Computed values

DFT (r2SCAN) predicts that RuSe₂ [#136] has a formation energy per atom of -0.2 eV per atom. In the lab, RuSe2 (Pa-3) shows a formation enthalpy of -162.1 kJ/mol, or -0.5599 eV/atom (298.15 K, static decomposition pressures).
PET-MAD-S 1.6 (machine-learned potential) gives SnGe8Pb3 [Pmm2] (remark: without LO-TO splitting) a top zone-centre optical mode of 254 cm-1.
DFT (r2SCAN) gives SnZnPb₂Te₄ [#99] a lowest ω_opt(Γ) (< 0 if imaginary) of -106.2 cm-1.
r2SCANh predicts that Al2NP [P3m1] (at 5 GPa) has a computed lowest direct bandgap of 0.499 eV.
MACE-MPA-0 (machine-learned potential) gives NiSrSiGe₂ [#42] a mean atomic volume of 19 Å³/atom.
BEEF-vdW gives SnGe5N8 [F-43m] (-1.6% biaxial strain in the (001) plane) a computed band-gap energy of 1.5 eV.
DFT (r2SCAN) predicts that Ca3SeC3 [P-6m2] has a formation energy per atom of -0.8 eV per atom.
DFT-PBEsol gives PtMgLiSb [#216] an average DOS within approximately ±0.2 eV of the Fermi level of 0.123 states/eV per atom.
DFT-PBEsol gives BeMg₄Se₂Te₃ [#44] (remark: without LO-TO splitting) a top zone-centre optical mode of 449 cm-1.
DFT-PBEsol gives RuLaBa₂O₆ [#2] (under biaxial strain of +1% in the (100) plane, other dimensions fixed) (remark: not the ground state; without LO-TO splitting) a top zone-centre optical mode of 711 cm-1.
hybrid DFT (HSE06) gives BaSrTe2 [R3m] (on the lattice of BaCaTe2) a computed lowest direct bandgap of 2.881 eV.
PET-OMAD-S+D3(BJ) (machine-learned potential) predicts that YInAl2N4 [I-4] has a C44 of 87.71 GPa, a ν_VRH of 0.344, a polycrystalline longitudinal sound velocity of 6.827 km s⁻¹, a transverse sound velocity v_t of the polycrystalline aggregate of 3.331 km s⁻¹ and a Debye temperature from elastic wave velocities of 474.6 K.
MS-B86bl predicts that NbTaW2Si2 [Fmm2] has a formation energy per atom of -0.3 eV per atom.
r2SCAN-L gives InAu₂Ca [#225] a formation energy per atom of -0.6 eV per atom.
DFT (r2SCAN) predicts that CaAlGa3O7 [P1] has a formation energy per atom of -2.6 eV per atom.
DFT (r2SCAN) gives Sc₇YSr₄O₁₆ [#6] (at 8 GPa) an a-axis length of 9.577 angstrom, a lattice parameter b of 3.172 angstrom, a c-axis lattice parameter of 11.20 angstrom, a volumetric mass density of 4.931 g/cc, a mean nearest-neighbour (NN) spacing of 2.143 angstrom and a shortest Sc–neighbor distance in the first coordination shell of 2.045 angstrom.